Simulation summary

| Compound | Symmetry | System | experimental value | Functional | Remark | Result |
|---|---|---|---|---|---|---|
| rhombohedral Na2Li2TeSe(11-20) slab | R3m | 11.8 Å film | - | PBEsol+D3(BJ) | - | ionization energy 4.60 eV |
| monoclinic BiAsSb2Se3Te3 | Pm | - | - | PBE+D3(BJ) | - | volume 28.4 Å³ per atom |
| monoclinic AlGaAs2(010) slab | Cm | 9.9 Å film | - | PBE+D3(BJ) | doubtful: it includes the strain energy of another functional's geometry | surface energy 0.83 J/m² |
| SrCu2O3 | Pmmn | (100) surface, 4.0 Å film | - | DFT-r2SCAN | - | ionization energy 4.48 eV |
| trigonal WMoC2 | P-3m1 | O substitutional on C, 1 in 18 | - | DFT (LDA) | - | substitution energy -3.09 eV |
| Ta2NbC3 | I4/mmm | (110) surface, 9.0 Å film | - | DFT-PBE | - | mean distance to the nearest neighbour 2.140 Å; distance between the film's outermost nuclei 6.842 Å; shortest distance between two atoms 2.053 Å |
| monoclinic MoSSe | Cm | - | - | PET-OMat-S+D3(BJ) (machine-learned potential) | - | volume 18.5 Å³ per atom |
| trigonal Hf2Se3S | P-3m1 | - | - | DFT-PBE | doubtful: it includes the strain energy of another functional's geometry | formation energy -1.38 eV per atom |
| cubic tantalum metal (Ta) | Im-3m | (111)-oriented surface, 5.7 Å film | - | DFT-PBEsol | - | density of states within about 0.2 eV of the Fermi level 1.117 states/eV per atom |
| tetragonal Cd2ZnTe3(100) slab | I-4m2 | 9.0 Å film | - | revPBE+D3(BJ) | - | electron affinity 3.27 eV |
| orthorhombic Nb2VN3(100) slab | Pmn21 | 7.3 Å film | - | DFT-PBE | - | mean distance to the nearest neighbour 2.069 Å; distance between the film's outermost nuclei 5.768 Å; shortest distance between two atoms 1.940 Å |
| trigonal silicon carbide (SiC) | P3m1 | P substitutional on C (site 2 of 5), 1 in 20 | undoped SiC (8H, P63mc): band gap 2.86 eV (indirect, exciton gap) | DFT-PBEsol | - | calculated widest gap near the Fermi level 0.741 eV; calculated gap between filled and empty levels 0.000 eV |
| Zr8N8Cl6IBr | - | sheet | - | DFT-PBEsol | - | hole mass (harmonic mean over directions) 0.441 m_e; energy of mixing from Zr4N4Cl3Br and Zr4N4Cl3I as such sheets 0.111 meV/atom |
| hexagonal lithium phosphide | P63/mmc | Zn substitutional on Li (9-fold site), under +2% of biaxial strain in the (0001) plane, 1 in 54 | - | PBE+D3(BJ) | doubtful: it includes the strain energy of another functional's geometry | substitution energy 1.10 eV |
| As4S3Se3 | - | neutral S vacancy defect (site 2 of 3) in a sheet, 30-atom cell, from the pure elements | - | PET-OMAD-S (machine-learned potential) | - | formation energy 1.25 eV |
| rhombohedral In3AlP2As2 | R3m | Ge substitutional on P (next to 1 Al and 3 In), 25% Ge | - | AM05 | doubtful | net spin moment of the cell 0.185 μB; largest spin moment on one atom 0.100 μB |
| monoclinic Sn2Si3CGe4(010) slab | Cm | 3.9 Å film | - | r²SCAN+D3(BJ) | - | ionization energy 5.12 eV |
| tetragonal LiLaVO4 | P4/nmm | - | - | PET-OMat-S (machine-learned potential) | - | volume 12.2 Å³ per atom |
| SnGe3 | Cc | - | - | GFN1-xTB (tight binding) | - | volume 23.4 Å³ per atom |
| hexagonal Hf3Ta2WN6 | P-6 | - | - | SevenNet-0 (machine-learned potential) | - | formation energy -1.08 eV per atom |
| α-bismuth(III) oxide(100) slab | - | 10.8 Å film | - | DFT-r2SCAN | - | mean distance to the nearest neighbour 2.156 Å; distance between the film's outermost nuclei 10.06 Å; shortest distance between two atoms 2.122 Å |
| trigonal InAl2P3 | P3m1 | - | - | rVV10 | - | lattice constant a 3.605 Å; lattice constant c 10.74 Å; density 3.597 g/cm³; mean distance to the nearest neighbour 2.569 Å; mean spacing of the layers 10.74 Å |
| rhombohedral Li2HfWO6 | R3 | Pd substitutional on Li (3-fold site), 1 in 8 | - | DFT-PBE | - | lattice constant a 5.274 Å; lattice constant c 13.94 Å; mean distance from the doped site to its 3 nearest neighbours 2.235 Å; change in volume per atom 2.323 % |
| monoclinic dicopper tin trisulfide(010) slab | - | 5.7 Å film | Cu2SnS3 (Cc): ionisation energy 5.18 eV (powder, photoemission yield spectroscopy) | DFT-HSE06 | - | ionization energy 5.58 eV |